| crystal | symmetry | system | functional | remark | result | measured |
|---|---|---|---|---|---|---|
| hafnium zirconium oxide (HfZr$_{3}$O$_{8}$) | Amm2 | neutral Zr vacancy (site 2 of 2), simulation box of 24 atoms | PBE0@PBE | - | calculated widest DOS gap near the Fermi level E$_{F}$ 3.298 eV; calculated E$_{LUMO}$ − E$_{HOMO}$ 2.207 eV; M$_{tot}$ per cell 4 Bohr magnetons; highest spin magnetic moment among all atomic sites 0.416 Bohr magnetons | - |
| Bi2Sb4Te9 | P-3m1 | - | r2SCAN+D3(BJ) | - | calculated widest DOS gap near the Fermi level E$_{F}$ 0.391 eV; calculated E$_{LUMO}$ − E$_{HOMO}$ 0.391 eV | - |
| scandium aluminum nitride (Sc$_{4}$AlN$_{5}$) | C2/m | neutral antisite Al on the Sc sublattice (site 1 of 2), simulation box of 30 atoms | HSE06 | - | calculated widest DOS gap near the Fermi level E$_{F}$ 1.483 eV; calculated E$_{LUMO}$ − E$_{HOMO}$ 1.483 eV | - |
| α-Si$_{3}$N$_{4}$ | - | Al substitutional on Si (site 2 of 2), site fraction 1/12 | PBE | - | calculated widest DOS gap near the Fermi level E$_{F}$ 4.594 eV; calculated E$_{LUMO}$ − E$_{HOMO}$ 0.000 eV | undoped Si3N4 (P31c): optical gap = 5.6 eV (powder, diffuse reflectance edge) |
| cadmium titanium tin oxide (Cd$_{2}$TiSnO$_{6}$) | R3 | - | HSE06 | - | calculated widest DOS gap near the Fermi level E$_{F}$ 3.768 eV; calculated E$_{LUMO}$ − E$_{HOMO}$ 3.768 eV | - |
| rubidium silver antimonide (Rb$_{2}$AgSb) | Cmcm | Mg substitutional on Ag, Mg doping level: 25% | r2SCAN | doubtful: the moment doesn't fit the electron count, so bands are partly filled on this k-mesh | calculated widest DOS gap near the Fermi level E$_{F}$ 1.071 eV; calculated E$_{LUMO}$ − E$_{HOMO}$ 0.000 eV | - |
| In3GaSe2S2 | P3m1 | Al substituting for Ga, under -3% of biaxial strain in the (0001) plane, 1 in 4 | HSE06@PBE | doubtful | calculated widest DOS gap near the Fermi level E$_{F}$ 1.971 eV | - |
| MoO$_{3}$-II | - | vanadium substitutional on Mo, site fraction 1/8 | rev-vdW-DF2 | - | calculated widest DOS gap near the Fermi level E$_{F}$ 1.287 eV; calculated E$_{LUMO}$ − E$_{HOMO}$ 0.000 eV | undoped MoO3 (α, orthorhombic): band gap = 3.0 eV (bulk, approximate value) |
| GeSi5 | I-4m2 | - | GFN1-xTB (tight binding) | - | calculated widest DOS gap near the Fermi level E$_{F}$ 0.470 eV; calculated E$_{LUMO}$ − E$_{HOMO}$ 0.470 eV | - |
| beta-Ge3N4 | P63/m | neutral Ge vacancy, 28-atom cell | PBEsol0 | doubtful | calculated widest DOS gap near the Fermi level E$_{F}$ 2.046 eV | - |
| cesium rubidium nickel fluoride (CsRbNiF$_{6}$) | F$\bar{4}$3m | Ba substitutional on Rb, site fraction 1/4 | PBE | - | calculated widest DOS gap near the Fermi level E$_{F}$ 1.507 eV; calculated E$_{LUMO}$ − E$_{HOMO}$ 0.000 eV | - |
| W$_{2}$S$_{3}$Te | P3m1 | - | PBE | - | calculated widest DOS gap near the Fermi level E$_{F}$ 0.503 eV; calculated E$_{LUMO}$ − E$_{HOMO}$ 0.503 eV | - |